First-principles data

trigonal Cd2SeTe (No. 156), under biaxial strain of +3% in the (0001) plane by GGA-PBE → calculated Eg^dir 0.233 eV
wurtzite cadmium telluride (No. 186) by HSE06 hybrid DFT → calculated Eg^dir 1.635 eV; vs lab value: CdTe (P63mc): band gap 1.47 eV (film, UV-Vis absorption)